DFT results

Within r2SCAN+rVV10, wurtzite-derived Zn3MoN4 is found to have a ρ of 6.03 g/cm^3, an energy relative to the most stable decomposition products of -115 meV per atom and an atomization energy per atom of 4.17 eV/atom.
La3Ni2B2N3 (space group I4/mmm) was studied in DFT (r2SCAN), where its net spin moment equals 0.00 Bohr magnetons per atom.
Within r2SCAN+rVV10, Ag2H3C6O4SCl (space group P21/c) is found to have a compression modulus of 24 GPa.
Within r2SCAN+rVV10, SrLaTa2O3N3 (space group Pc) is found to have a net spin moment of 0.00 Bohr magnetons per atom.
Nb2H (space group C222) was studied in r2SCAN+rVV10, where its net spin moment equals 0.00 Bohr magnetons per atom.
As measured, FeB (Pnma) has a volume of 8.23 Å³/atom (300 K, diffraction). Within DFT (r2SCAN), iron monoboride (space group Cmcm) is found to have a cell volume per atom of 8.1 A^3/atom.
Ba8MgNi7F32 (space group P1) was studied in r2SCAN+U, where its ΔHf equals -3.37 eV/atom.
The (101) facet of BaLaZnTe3 (space group Pnma) was studied in r2SCAN+rVV10, where its surface energy equals 0.47 J/m2.
Within DFT (r2SCAN), TaMo2B2 (space group Cmmm) is found to have a net spin moment of 0.00 Bohr magnetons per atom.
Within DFT (r2SCAN), Y11Al20WO48 (space group F222) is found to have a ρ of 4.75 g/cm^3 and an atomization energy per atom of 6.73 eV/atom.
Within DFT (r2SCAN), the (321) facet of Nb3Pd (space group Pm-3n) is found to have a WF of 3.91 eV.
The (101) facet of Sc2PdAl (space group P4/mmm) was studied in DFT (r2SCAN), where its WF equals 3.60 eV.